1. Mg2Y3In (P-3m1): DFT (r2SCAN) mean atomic volume 27.0 Å3/atom
2. TeAsI (C2/m): HSE06+D3 mean atomic volume 32.0 Å3/atom
3. monoclinic LuSe$_{4}$Ta (P2/c, No. 13), P = 2 GPa: PET-OMat-S (machine-learned potential) mean atomic volume 24.0 Å3/atom
4. rhombohedral Cu$_{3}$Ni$_{3}$Pt (R3m, No. 160): EAM (force field) mean atomic volume 11.8 Å3/atom
5. tetragonal Br$_{6}$K$_{2}$Pt (P4/mnc, No. 128): PET-OMAD-S (machine-learned potential) mean atomic volume 29.8 Å3/atom; vs measured: Br6K2Pt (Fm-3m): volume = 30.80 Å³/atom (diffraction)
6. monoclinic FGaN (C2/m, No. 12): rVV10 mean atomic volume 18.9 Å3/atom
7. orthorhombic GaInP$_{2}$ (Cmmm, No. 65): DFT (r2SCAN) mean atomic volume 19.2 Å3/atom
8. Sc3CoIn3Ge2 (P-62m): DFT (r2SCAN) mean atomic volume 19.2 Å3/atom
9. monoclinic CF$_{4}$ (C2/c, No. 15): PET-OMat-S+D3(BJ) (machine-learned potential) mean atomic volume 13.8 Å3/atom; vs measured: volume = 13.32 Å³/atom (diffraction)
10. trigonal Cd$_{4}$HgTe$_{6}$Zn (P3m1, No. 156), +1% strain applied along the [0001] axis: Stillinger-Weber (force field) mean atomic volume 33.0 Å3/atom
11. tetragonal Cu$_{9}$Pd$_{2}$Pt (P4/mmm, No. 123), -3% strain applied along the [100] axis: PET-OMat-S (machine-learned potential) mean atomic volume 12.7 Å3/atom
12. monoclinic C$_{6}$H$_{18}$SSi$_{2}$ (C2/c, No. 15): PET-MAD-S 1.6+D3(BJ) (machine-learned potential) mean atomic volume 9.7 Å3/atom; vs measured: volume = 10.43 Å³/atom (100 K, diffraction)